Calculated properties

crystal  space group  case  functional  theoretical Eg [eV]  measured
HfOsIrAl  #216  -  B3LYP  1.23  -
Hg4Zn3Se2Te5  #160  -  BEEF-vdW  0.00  -
NbV2C2  #166  -  r2SCAN-L  0.00  -
Sn3PtS7Te  #160  -  evGW0@r2SCAN  1.19  -
CdZnGeS4  I-4  -  HSE06  3.10  -
barium cuprate  #65  -  HSE06  0.00  -
Cs2PdClBr3  #38  -  evGW@r2SCAN  4.91  -
Mo3P  Pm-3n  -  HSE06  0.00  Mo3P (I-42m): band gap = 0 eV (a metal, no gap)
LaAuN  #129  -  HSE06  0.00  -
2H-tungsten(IV) selenide  -  +0.5% [11-20] uniaxial strain  HSE06+D3(BJ)  1.48  unstrained WSe2 (2H, P63/mmc): band gap = 1.2 eV (bulk, indirect)
GaAl2As3  #119  +2.4% (110) biaxial strain, out-of-plane dimension fixed  HSE12  2.12  -
In4AsPSb2  I-4  -  PBEsol+D3(BJ)  0.00  -
In3AlAs2Bi2  #156  in the In3AlAs2Sb2 lattice  HSE06  0.00  -
Mg3HfZr2N6  C2/m  -  PBEsol  1.02  -
Ag2Sc2SSe3  #5  -  r2SCAN  1.91  -
Zr2Nb2CB3  #65  -  vdW-DF3-opt2  0.00  -
BaPtTeO6  #149  -  MS1  2.52  -
V6RhNi  Pm-3  -  HSE06  0.00  -
NaYSe2  #164  -  HSE06  2.74  -
ZnAl2B6  #191  in the MgAl2B6 lattice  HSE06  0.00  -
LaYSc2Sb2  #74  -  PBEsol  0.00  -
Hg2Mg2Se3Te  #115  (100)-plane biaxial strain: +0.8%  HSE06  0.92  -
TaMnPt2  #69  -  HSEsol  0.00  -
rutile tin(IV) oxide  #136  -  GW (G0W0@r2SCAN)  2.94  band gap = 3.5 eV (n-type electrode)
TaNbSi3As  Cm  on the lattice of TaNbAsP3  HSE06  0.00  -
MgCdZn2S4  P-42m  -2% biaxial strain in the (001) plane  PBEsol+D3(BJ)  2.06  -
Ti4TaAg3  P4/mmm  -  AM05  0.00  -
rock-salt gallium mononitride  #225  -  r2SCAN0  2.95  GaN (P63mc): band gap = 3.4 eV (bulk)
BeIn2SnAs2P2  #5  pressurized to 1 GPa  v2-sregTM  0.90  -
zinc-blende ZnS  F-43m  -0.8% biaxial strain in the (110) plane  DD-RSH-CAM  4.06  unstrained ZnS (zincblende, F-43m): band gap = 3.68 eV (300 K)
ordered In2Se2.5S0.5  #6  -  DD-RSH-CAM  1.87  -
Ta2NbSi  #40  (010)-plane biaxial strain: +1%  HSE06  0.00  -